DFT results

When Ba2CuO2Cl in R-3m, No. 166 (+1% uniaxial strain parallel to [0001]) is calculated with rVV10, the calculated energy gap is 2.27 eV.

When CoPtNiAl3 in P4mm, No. 99 is calculated with r²SCAN, the calculated energy gap is 0.00 eV.

We ran DFT-LDA on PbFCl-type PbFI and found that its calculated energy gap is 1.52 eV.

When Sr2ZnN2 in I4/mmm, No. 139 is calculated with GGA-PBEsol, the calculated energy gap is 0.77 eV.

We ran r²SCAN on In2AlN3 in I-4m2, No. 119 (+3.6% uniaxial strain parallel to [001]) and found that its calculated energy gap is 0.79 eV.

In experiments on unstrained MgO (Fm-3m), the band gap is 7.8 eV. We ran GW (G₀W₀@PBEsol) on B1 MgO ((110) biaxial strain, ε_∥ = +2%, ε_⊥ = 0) and found that its calculated energy gap is 6.69 eV.

When unstrained BN (phase not stated) is measured, the band gap is 6.4 eV (300 K, indirect). When w-BN ((11-20) biaxial strain, ε = -0.8%) is calculated with GW (G₀W₀@PBEsol), the calculated energy gap is 6.68 eV.

When LaPbTe2 in P4/mmm, No. 123 is calculated with rev-vdW-DF2, the calculated energy gap is 0.00 eV.

We ran GW (G₀W₀@PBEsol) on MgPbSe2 in R-3m, No. 166 and found that its calculated energy gap is 1.28 eV.

We ran GGA-PBEsol on Na4Br3F in Pm-3m, No. 221 and found that its calculated energy gap is 4.20 eV.

As measured, SiC (2H, P63mc) at ambient pressure has a band gap of 3.3 eV (298 K, indirect, approximate). We ran HSE06+D3(BJ) on wurtzite SiC (4 GPa) and found that its calculated energy gap is 3.16 eV.

We ran HSE06@PBE on rock-salt BaTe ((110) biaxial strain, ε = -2%) and found that its calculated energy gap is 2.05 eV.

We ran PW91 on TaZr2TiN4 in P4/mmm, No. 123 and found that its calculated energy gap is 0.00 eV.

When AlB2N2P in I-4m2, No. 119 (-1.2% uniaxial strain parallel to [100]) is calculated with DFT-LDA, the calculated energy gap is 0.73 eV.

We ran PBE0 on LiC in Immm, No. 71 ((001) biaxial strain, ε_∥ = +1.6%, ε_⊥ = 0) and found that its calculated energy gap is 5.44 eV.

When Al2PAs in P-4m2 (+3% biaxial strain in the (001) plane) is calculated with HSEsol, the calculated energy gap is 1.76 eV.